Calculated properties

We ran PBEsol on CoPt3Ni12 (space group P4/mmm) and found that its length of lattice vector a is 3.572 Å, its unit-cell parameter c is 14.23 Å, its ρ is 12.33 g/cc and its average nearest-neighbor distance is 2.492 Å.
We ran PBEsol on Co8BC3 (space group C2/m) (spin-unpolarized) and found that its length of lattice vector a is 8.456 Å, its cell length b is 5.746 Å, its unit-cell parameter c is 6.049 Å, its ρ is 8.083 g/cc and its average nearest-neighbor distance is 1.878 Å.
When Li2MnTeO6 (space group R3) (spins parallel) is calculated with PBEsol, the length of lattice vector a is 4.995 Å, the unit-cell parameter c is 13.08 Å, the ρ is 5.152 g/cc and the average nearest-neighbor distance is 1.906 Å.
We ran r2SCAN on ordered SnHgSe0.5Te1.5 (space group R-3m) and found that its length of lattice vector a is 4.338 Å, its unit-cell parameter c is 42.50 Å, its ρ is 7.913 g/cc and its average nearest-neighbor distance is 3.024 Å.
We ran r2SCAN on Cd5ZnS5Se (space group Cm) and found that its length of lattice vector a is 15.31 Å, its cell length b is 4.115 Å, its unit-cell parameter c is 9.841 Å, its ρ is 4.809 g/cc, its average nearest-neighbor distance is 2.487 Å and its β (conventional cell) is 105.1 degrees.
We ran r2SCAN on ordered Cd0.8Hg0.2Te0.4Se0.6 (space group Cm) (-1.5% equibiaxial strain in (100)) and found that its length of lattice vector a is 7.859 Å, its cell length b is 4.402 Å, its unit-cell parameter c is 18.13 Å, its ρ is 6.114 g/cc, its average nearest-neighbor distance is 2.683 Å and its minimum first-shell distance around Hg is 2.676 Å.
We ran r2SCAN on Zr4HfSiN2 (space group P-6m2) (+2.4% equibiaxial strain in (0001)) and found that its length of lattice vector a is 3.328 Å, its unit-cell parameter c is 14.34 Å, its ρ is 7.239 g/cc, its average nearest-neighbor distance is 2.478 Å, its minimum first-shell distance around N is 2.294 Å and its longest N bond length in the first coordination shell is 2.308 Å.
We ran r2SCAN on Cu3CS4 (space group I-42m) (uniaxial [001] strain of -0.5%) and found that its length of lattice vector a is 5.036 Å, its unit-cell parameter c is 9.666 Å, its ρ is 4.483 g/cc, its average nearest-neighbor distance is 2.012 Å, its minimum first-shell distance around S is 1.859 Å and its longest S bond length in the first coordination shell is 1.859 Å.
We ran r2SCAN on InGa2 (space group I4/mmm) (+2% equibiaxial strain in (001)) and found that its length of lattice vector a is 3.449 Å.
We ran HSE06 on NiAg2Mn2O6 (space group R3) (P = 4 GPa) and found that its length of lattice vector a is 4.971 Å, its unit-cell parameter c is 17.24 Å, its ρ is 6.485 g/cc, its average nearest-neighbor distance is 2.011 Å, its minimum first-shell distance around O is 1.884 Å and its longest O bond length in the first coordination shell is 2.043 Å.
We ran HSE06 on K2PbCl4 (space group C2/m) (+1.6% equibiaxial strain in (001)) and found that its length of lattice vector a is 14.74 Å, its cell length b is 4.253 Å, its unit-cell parameter c is 8.803 Å, its ρ is 3.070 g/cc, its average nearest-neighbor distance is 2.992 Å and its minimum first-shell distance around Cl is 2.836 Å.
Measurements on BaSiO3 (P212121) find a = 4.585, b = 5.619, c = 12.45 Å (powder XRD, on the paper's own axes). Measurements on BaSiO3 (P212121) at ambient pressure find a density of 4.4 g/cm³. We ran r2SCAN on orthorhombic BaSiO3 (P = 3 GPa) and found that its length of lattice vector a is 4.544 Å, its cell length b is 5.559 Å, its unit-cell parameter c is 12.15 Å, its ρ is 4.619 g/cc, its average nearest-neighbor distance is 1.808 Å and its minimum first-shell distance around Ba is 2.587 Å.
We ran r2SCAN on Ta2MoO8 (space group Cmm2) (P = 10 GPa) and found that its length of lattice vector a is 3.735 Å, its cell length b is 20.37 Å, its unit-cell parameter c is 3.838 Å, its ρ is 6.662 g/cc, its average nearest-neighbor distance is 1.864 Å and its minimum first-shell distance around Mo is 1.713 Å.
When UWN4 (space group P4/mmm) (+1.5% biaxial strain in the (001) plane) is calculated with r2SCAN, the length of lattice vector a is 3.650 Å, the unit-cell parameter c is 5.029 Å, the ρ is 11.85 g/cc, the average nearest-neighbor distance is 2.193 Å, the minimum first-shell distance around N is 2.181 Å and the longest N bond length in the first coordination shell is 2.640 Å.
As measured, V5S8 (C2/m) has b = 6.65 Å (powder X-ray diffraction, on the paper's own axes) and a density of 3.9 g/cm³ (single crystal, F2/m setting, measured density). When V5S8 (space group C2/m) is calculated with r2SCAN, the length of lattice vector a is 11.27 Å, the cell length b is 6.927 Å, the unit-cell parameter c is 8.006 Å, the ρ is 3.729 g/cc, the average nearest-neighbor distance is 2.366 Å and the β (conventional cell) is 133.2 degrees.
We ran r2SCAN on PtAg (space group R-3m) and found that its length of lattice vector a is 2.797 Å, its unit-cell parameter c is 28.44 Å, its ρ is 15.66 g/cc, its average nearest-neighbor distance is 2.797 Å, its minimum first-shell distance around Ag is 2.797 Å and its longest Ag bond length in the first coordination shell is 2.903 Å.